First-principles data

[r2SCAN meta-GGA] Ba4Sm2Cu5SbO14 (#127): B_0 = 115 GPa
[a Pourbaix diagram (r²SCAN, with tabulated energies of ions and oxides)] LiSr7Ir16O48 (Cm), pH: 7: Gibbs free energy relative to the stable Pourbaix phases at 1.23 V and pH 7 = 0.15 eV/atom, atomic fraction lost to dissolution or gas evolution at pH 7 and 1.23 V (excluding O and H) = 33 %, PBR based on oxygen-containing solid products (pH 7, 1.23 V) = 0.5
[r²SCAN+D4] Ga9Sb7Se9 (#143): total magnetic moment per atom = 0.00 μB/atom
[r2SCAN meta-GGA] Mo2GeN (#194) (remark: the magnetic order is undecided): total magnetic moment per atom = 0.00 μB/atom
[r2SCAN meta-GGA] SrLaMgAsO6 (#146): formation enthalpy = -2.82 eV/atom
[r²SCAN+U] Cd3V2O8 (P4332): average surface energy of the equilibrium crystal shape = 0.75 J m⁻², percentage of total facet area from the dominant form in the equilibrium morphology = 100 %, Wulff shape flatness = 1, crystal elongation from the Wulff construction = 1, equilibrium crystal shape (ECS) sphericity Ψ = 0.93, formation energy ΔE_f for a 5 nm crystallite = -1.879 eV/atom
[r²SCAN+rVV10] Mg34SiTe36 (#115): theoretical density = 3.82 g/cm^3, energy relative to the most stable decomposition products = 29 meV atom⁻¹, cohesive energy (E_coh) = 3.17 eV/atom
[HSE06 hybrid DFT] LiAs3O8 (#14): theoretical band gap = 3.11 eV